Relaxed structures from a DFT study of interstitial Pt in GeSe (Pnma)

They can include metastable forms and reference structures, such as a clean host or a free molecule. Learned potentials proposed many of the starting structures, and made any amorphous part.

A periodic cell (Ge24PtSe24, charge +1, net moment 1 μB), relaxed in DD-RSH-CAM with forces of up to 0.11 eV/Å left:
49
Lattice="0 -3.7969 -9.0978 0 -11.3908 0 -10.9665 0 -4.5489" pbc="T T T"
Se -9.379 -8.517 -11.569
Se -9.41 -12.327 -11.478
Se -9.341 -4.735 -11.533
Ge -6.874 -8.49 -10.876
Ge -6.882 -4.693 -10.87
Ge -7.098 -12.338 -10.695
Ge -1.388 -12.38 -9.601
Ge -1.403 -8.503 -9.556
Ge -1.437 -4.663 -9.629
Se -7.252 -10.406 -9.186
Se -7.223 -6.611 -9.206
Se -7.294 -2.831 -9.139
Se -3.821 -12.362 -8.962
Se -3.859 -4.777 -9.024
Se -3.837 -8.591 -8.93
Ge -9.678 -6.618 -8.575
Ge -9.721 -10.473 -8.519
Ge -9.805 -2.821 -8.454
Ge -4.161 -2.912 -7.35
Ge -4.05 -10.484 -7.25
Ge -4.1 -6.807 -7.114
Se -9.311 -8.528 -6.929
Se -1.549 -6.586 -6.885
Se -9.29 -4.737 -6.869
Se -9.268 -12.306 -6.822
Se -1.543 -10.544 -6.839
Se -1.681 -2.844 -6.723
Ge -6.701 -12.323 -6.253
Ge -6.829 -8.465 -6.335
Ge -6.77 -4.694 -6.281
Ge -0.758 -8.557 -5.411
Ge -1.291 -4.748 -5.112
Ge -1.388 -12.342 -5.026
Se -3.511 -8.419 -4.861
Se -7.171 -10.357 -4.644
Se -7.22 -6.623 -4.623
Se -3.799 -4.739 -4.584
Se -7.146 -2.818 -4.583
Se -3.88 -12.353 -4.457
Ge -9.668 -2.785 -4.188
Ge -9.684 -10.44 -4.087
Ge -9.721 -6.66 -4.135
Pt -5.455 -8.676 -3.333
Ge -3.935 -6.718 -3.034
Ge -4.158 -2.909 -2.851
Ge -4.293 -10.706 -2.485
Se -1.791 -10.367 -2.277
Se -1.699 -2.848 -2.167
Se -1.623 -6.64 -2.149

A periodic cell (Ge24PtSe24), relaxed in DD-RSH-CAM:
49
Lattice="0 -3.7969 -9.0978 0 -11.3908 0 -10.9665 0 -4.5489" pbc="T T T"
Se -9.296 -12.315 -11.465
Se -9.304 -8.511 -11.494
Se -9.292 -4.73 -11.49
Ge -6.802 -8.46 -10.867
Ge -6.809 -4.712 -10.86
Ge -6.97 -12.325 -10.674
Ge -1.376 -12.383 -9.651
Ge -1.414 -8.559 -9.6
Se -7.172 -10.393 -9.172
Se -7.149 -6.591 -9.155
Se -7.191 -2.832 -9.131
Se -3.779 -12.43 -8.978
Se -3.766 -4.788 -9.031
Se -3.847 -8.588 -8.903
Ge -9.641 -6.609 -8.656
Ge -9.691 -10.442 -8.623
Ge -9.737 -2.833 -8.563
Ge -4.077 -2.937 -7.329
Ge -4.055 -10.518 -7.195
Ge -4.089 -6.722 -7.166
Se -9.334 -8.515 -6.978
Se -9.332 -12.307 -6.926
Se -9.326 -4.733 -6.928
Se -1.537 -10.538 -6.819
Se -1.56 -6.625 -6.828
Se -1.613 -2.885 -6.708
Ge -6.819 -12.294 -6.326
Ge -6.877 -8.475 -6.336
Ge -6.816 -4.678 -6.328
Ge -1.236 -8.577 -5.15
Se -3.741 -8.606 -5.119
Ge -1.312 -4.798 -5.061
Ge -1.35 -12.357 -5.038
Se -7.225 -10.396 -4.67
Se -7.184 -6.593 -4.642
Se -3.805 -4.832 -4.551
Se -7.164 -2.794 -4.63
Se -3.841 -12.334 -4.511
Ge -9.695 -10.44 -4.051
Ge -9.667 -6.608 -4.063
Ge -9.657 -2.822 -4.093
Pt -5.271 -8.535 -3.281
Ge -4.166 -2.907 -2.943
Ge -4.268 -6.416 -2.553
Ge -4.259 -10.669 -2.528
Se -1.756 -10.403 -2.319
Se -1.794 -6.678 -2.186
Se -1.722 -2.881 -2.199
Ge -1.361 -0.9 -0.595

A periodic cell (Ge24PtSe24, charge +4), relaxed in DD-RSH-CAM with forces of up to 0.12 eV/Å left:
49
Lattice="0 -3.7969 -9.0978 0 -11.3908 0 -10.9665 0 -4.5489" pbc="T T T"
Ge -9.728 -14.195 -13.036
Ge -9.716 -10.428 -13.021
Ge -9.729 -6.632 -13.02
Se -9.293 -12.316 -11.362
Se -9.347 -8.508 -11.371
Se -9.336 -4.717 -11.389
Ge -6.834 -12.284 -10.869
Ge -6.877 -8.39 -10.892
Ge -6.828 -4.66 -10.889
Se -7.241 -10.35 -9.261
Se -3.67 -12.432 -9.161
Se -3.449 -8.635 -9.166
Se -7.113 -6.544 -9.174
Se -7.12 -2.777 -9.186
Se -3.562 -4.838 -9.103
Ge -9.56 -6.603 -8.686
Ge -9.598 -2.784 -8.707
Ge -9.468 -10.377 -8.26
Ge -4.083 -10.458 -7.554
Ge -4.082 -6.783 -7.55
Ge -4.174 -2.937 -7.507
Se -9.279 -4.686 -7.009
Se -9.219 -12.35 -6.873
Se -9.152 -8.418 -6.87
Se -1.634 -10.663 -6.833
Se -1.708 -3.013 -6.685
Se -1.651 -6.677 -6.538
Ge -6.79 -4.664 -6.183
Ge -6.73 -12.266 -6.136
Ge -6.679 -8.461 -6.113
Ge -1.708 -12.545 -5.163
Ge -1.475 -4.755 -4.864
Ge -1.65 -8.134 -4.616
Se -7.241 -10.37 -4.522
Pt -0.789 -10.381 -4.536
Se -7.238 -6.547 -4.527
Se -7.264 -2.797 -4.54
Se -4.032 -12.504 -4.422
Se -4.05 -8.616 -4.389
Se -3.964 -4.812 -4.439
Ge -4.286 -10.582 -2.731
Ge -4.352 -6.675 -2.707
Ge -4.17 -3.018 -2.637
Se -1.719 -6.74 -2.438
Se -1.572 -2.817 -2.416
Se -1.719 -10.486 -2.247
Ge -0.749 -4.676 -0.895
Ge -1.037 -1.042 -0.667
Ge -1.158 -8.518 -0.65

A periodic cell (Ge24PtSe24, charge +3, net moment 1 μB), relaxed in DD-RSH-CAM:
49
Lattice="0 -3.7969 -9.0978 0 -11.3908 0 -10.9665 0 -4.5489" pbc="T T T"
Ge -9.668 -14.189 -13.071
Ge -9.654 -10.417 -13.05
Ge -9.688 -6.636 -13.038
Se -9.289 -12.305 -11.389
Se -9.327 -8.508 -11.38
Se -9.354 -4.716 -11.403
Ge -6.828 -12.293 -10.858
Ge -6.853 -8.412 -10.865
Ge -6.854 -4.678 -10.874
Se -7.155 -10.361 -9.202
Se -3.442 -8.621 -9.151
Se -7.132 -6.559 -9.151
Se -7.119 -2.79 -9.174
Se -3.685 -12.428 -9.133
Se -3.586 -4.861 -9.08
Ge -9.577 -6.631 -8.652
Ge -9.599 -2.778 -8.68
Ge -9.459 -10.383 -8.355
Ge -4.07 -10.445 -7.521
Ge -4.07 -6.792 -7.498
Ge -4.178 -2.945 -7.487
Se -9.309 -4.698 -6.989
Se -9.238 -12.331 -6.873
Se -1.593 -10.663 -6.856
Se -9.207 -8.454 -6.859
Se -1.697 -3.001 -6.685
Se -1.623 -6.687 -6.523
Ge -6.756 -12.277 -6.198
Ge -6.726 -8.459 -6.189
Ge -6.814 -4.661 -6.215
Ge -1.735 -12.519 -5.188
Ge -1.441 -4.75 -4.868
Se -7.192 -10.379 -4.551
Ge -1.641 -8.137 -4.594
Se -7.245 -2.796 -4.56
Pt -0.836 -10.385 -4.512
Se -7.183 -6.553 -4.547
Se -4.049 -12.487 -4.432
Se -4.051 -8.593 -4.403
Se -3.937 -4.801 -4.44
Ge -4.322 -10.555 -2.744
Ge -4.381 -6.662 -2.726
Ge -4.162 -3.004 -2.646
Se -1.744 -6.746 -2.419
Se -1.56 -2.801 -2.406
Se -1.751 -10.489 -2.23
Ge -0.766 -4.669 -0.87
Ge -1.189 -8.532 -0.628
Ge -1.083 -1.025 -0.648

A periodic cell (Ge24PtSe24, charge +4), relaxed in DD-RSH-CAM:
49
Lattice="0 -3.7969 -9.0978 0 -11.3908 0 -10.9665 0 -4.5489" pbc="T T T"
Se -9.376 -8.53 -11.637
Se -9.374 -4.768 -11.537
Se -9.502 -12.384 -11.407
Ge -6.89 -8.514 -10.909
Ge -6.915 -4.732 -10.946
Ge -7.2 -12.353 -10.652
Ge -1.424 -8.519 -9.542
Ge -1.479 -4.756 -9.482
Ge -1.468 -12.367 -9.375
Se -7.212 -6.633 -9.259
Se -7.243 -10.41 -9.192
Se -3.942 -4.77 -9.092
Se -7.214 -2.859 -9.147
Se -3.933 -12.385 -8.978
Se -3.876 -8.575 -9.044
Ge -9.628 -6.605 -8.56
Ge -9.701 -10.494 -8.481
Ge -9.672 -2.842 -8.348
Ge -4.176 -6.689 -7.363
Ge -4.358 -2.912 -7.403
Ge -4.177 -10.456 -7.343
Se -1.64 -10.517 -6.897
Se -9.35 -8.528 -6.915
Se -1.597 -6.555 -6.931
Se -9.136 -12.278 -6.752
Se -9.128 -4.781 -6.809
Se -1.909 -2.858 -6.651
Ge -6.886 -8.479 -6.421
Ge -6.57 -12.341 -6.161
Ge -6.579 -4.709 -6.145
Ge -0.584 -8.511 -5.572
Ge -1.376 -12.306 -5.082
Ge -1.262 -4.764 -5.114
Se -3.503 -8.486 -4.9
Se -7.156 -10.285 -4.606
Se -7.179 -6.757 -4.525
Se -7.087 -2.826 -4.512
Se -3.908 -12.309 -4.409
Se -3.784 -4.788 -4.399
Ge -9.637 -2.772 -4.258
Ge -9.683 -10.466 -4.066
Ge -9.754 -6.756 -4.089
Pt -5.65 -8.557 -3.401
Ge -3.863 -10.231 -3.178
Ge -3.908 -6.816 -3.067
Ge -4.138 -2.883 -2.627
Se -1.738 -10.406 -2.115
Se -1.658 -2.829 -2.115
Se -1.722 -6.725 -2.041

A periodic cell (Ge24PtSe24, charge +3, net moment 1 μB), relaxed in DD-RSH-CAM with forces of up to 0.11 eV/Å left:
49
Lattice="0 -3.7969 -9.0978 0 -11.3908 0 -10.9665 0 -4.5489" pbc="T T T"
Se -9.379 -8.511 -11.603
Se -9.369 -4.711 -11.532
Se -9.42 -12.345 -11.444
Ge -6.874 -8.475 -10.889
Ge -6.934 -4.687 -10.896
Ge -7.125 -12.326 -10.665
Ge -1.419 -4.635 -9.648
Ge -1.362 -12.385 -9.521
Ge -1.414 -8.474 -9.489
Se -3.941 -4.606 -9.344
Se -7.203 -10.393 -9.181
Se -7.214 -6.599 -9.231
Se -7.25 -2.816 -9.131
Se -3.826 -12.339 -8.994
Se -3.858 -8.575 -8.891
Ge -9.642 -6.588 -8.573
Ge -9.654 -10.492 -8.495
Ge -9.725 -2.789 -8.366
Ge -4.287 -2.889 -7.473
Ge -4.051 -10.504 -7.262
Ge -4.105 -6.868 -7.031
Se -9.296 -8.514 -6.932
Se -1.554 -6.568 -6.889
Se -1.545 -10.58 -6.834
Se -9.234 -4.739 -6.825
Se -9.128 -12.268 -6.748
Se -1.846 -2.861 -6.671
Ge -6.842 -8.453 -6.367
Ge -6.705 -4.704 -6.214
Ge -6.537 -12.343 -6.121
Ge -0.592 -8.56 -5.499
Ge -1.29 -4.75 -5.088
Ge -1.431 -12.348 -4.99
Se -3.578 -8.475 -4.977
Se -7.095 -10.289 -4.594
Se -7.161 -6.681 -4.563
Se -7.122 -2.839 -4.509
Se -3.812 -4.812 -4.407
Se -3.944 -12.376 -4.292
Ge -9.658 -2.746 -4.223
Ge -9.637 -10.417 -4.082
Ge -9.687 -6.7 -4.119
Pt -5.488 -8.694 -3.329
Ge -3.832 -6.88 -3.132
Ge -4.127 -2.948 -2.645
Ge -4.141 -10.683 -2.437
Se -1.697 -10.328 -2.305
Se -1.671 -6.658 -2.079
Se -1.641 -2.85 -2.13
